Computed values

Task: estimate the r2SCAN result for TaZr2C2N [I4/mmm].
Answer: volume 12.1 Å3/atom

Q: What does r2SCAN+D3(BJ) give for ordered HfSTe0.5Se0.5 [P-1]?
A: The volume is 25.5 Å3/atom.

Q: What does PET-OMat-S (machine-learned potential) give for titanium molybdenum silicide (TiMoSi4) [F222]?
A: The volume is 13.8 Å3/atom.

Q: What does MACE-MPA-0 (machine-learned potential) give for wurtz-stannite CdLi2GeO4?
A: The volume is 12.3 Å3/atom.
Experimentally, it has a volume of 11.65 Å³/atom (diffraction).

Q: What does PBE give for cobalt nickel silicide (CoNi2Si6) [P-3m1]?
A: The volume is 13.1 Å3/atom.

Q: What does PBEsol give for ordered InAs0.25P0.25Sb0.5 [Pm]?
A: The volume is 30.6 Å3/atom.

Q: What does SevenNet-0+D3(BJ) (machine-learned potential) give for SbI3Cl3F5 [P1]?
A: The volume is 26.6 Å3/atom.

Q: What does rigid-ion Morse (force field) give for SnGe2O6 [C2/c]?
A: The volume is 13.7 Å3/atom.

Q: What does MACE-MPA-0 (machine-learned potential) give for strontium lanthanum gallium oxide (SrLaGaO4) [I4mm]?
A: The volume is 13.6 Å3/atom.

Task: estimate the PBEsol result for scandium aluminum indium nitride (Sc3Al2InN6) [Cm].
Answer: volume 10.5 Å3/atom

Q: What does SevenNet-0 (machine-learned potential) give for WGeSi [I4mm]?
A: The volume is 14.5 Å3/atom.

Q: What does MACE-MPA-0+D3(BJ) (machine-learned potential) give for chernovite-(Y) (YAsO4)?
A: The volume is 13.5 Å3/atom.
As measured, it has a volume of 12.40 Å³/atom (diffraction).

Task: estimate the PBE+D3(BJ) result for ordered GaS0.5Se0.5 [P-6m2].
Answer: volume 23.1 Å3/atom

Task: estimate the PBEsol result for Cu3Ni [Pm-3m].
Answer: volume 11.0 Å3/atom

Task: estimate the PBEsol result for ordered Si0.125Ge0.875 [Cm].
Answer: volume 22.3 Å3/atom

Q: What does rigid-ion Morse (force field) give for SnSi2O6 [C222]?
A: The volume is 16.8 Å3/atom.